DFT results

Crystal	Symmetry	Case	Theory	Remark	low-frequency dielectric constant	observed
tetragonal lead tungstate	-	started as I41/a	GGA-PBEsol	-	23	static permittivity = 21.4 (ceramic, microwave frequency)
LiNbIrGa	F4̄3m	-	GGA-PBEsol	doubtful	37	-
Ag₃TaSSe₃	R3m	-	DFT-LDA	-	6	-
Li₂GeSSe₂	Cmc2₁	-	GGA-PBEsol	-	8	-
ZnBr₃	C2	-	GGA-PBEsol	-	6	-
YGaO₃	R32	-	r2SCAN+D3(BJ)-ATM	-	18	-
CaGeSe₂	Pm	-	GGA-PBEsol	doubtful	46	-
beryllium telluride (BeTe)	P4₂/mnm	+1% uniaxial strain along [110]	r²SCAN	-	8	-
Cs4TeHI	I4mm	-	GGA-PBEsol	-	10	-
KAuCl2	C2/m	-	GGA-PBEsol	-	4	-
InGa₂AlAs₃P	Cm	-	r²SCAN	doubtful	13	-
MgSc₂SnO₆	R3	at 12 GPa	GGA-PBEsol	-	13	-
argutite (germanium dioxide)	-	-2.25% biaxial strain in the (110) plane, other dimensions held	GGA-PBEsol	-	13	unstrained GeO2 (P42/mnm): static permittivity = 14.5 (single crystal, in the basal plane, infrared reflectance)
SrPdF6	Fm-3m	+3% biaxial strain in the (001) plane	r2SCAN+D3(BJ)	-	5	-
MgSiSe₃	R3̄	-	GGA-PBEsol	doubtful	18	-
NaMgBN₂	I4̄m2	-	GGA-PBEsol	-	6	-
Rb₂Zn₂OSe₂	C2/m	-1% uniaxial strain along [100]	r²SCAN	-	10	-
dimagnesium carbide (Mg₂C)	Fm3̄m	-1.5% biaxial strain in the (001) plane	GGA-PBEsol	-	16	-
Mg₂Cd₂SSe₃	P3m1	+2% biaxial strain in the (11-20) plane, other dimensions held	GGA-PBEsol	doubtful	9	-
NaLiIn2Te4	I-4	+1.5% shear strain between [001] and [100]	GGA-PBEsol	-	10	-
CdSc2SeTe3	P1	-	GGA-PBEsol	-	11	-
chalcopyrite copper gallium telluride	I4̄2d	-	r2SCAN+D3(BJ)	doubtful	13	-
SrNiF₆	R3̄m	-4.5% biaxial strain in the (11-20) plane	GGA-PBEsol	-	12	-
Al₄GaAs₅	Imm2	-	GGA-PBEsol	-	12	-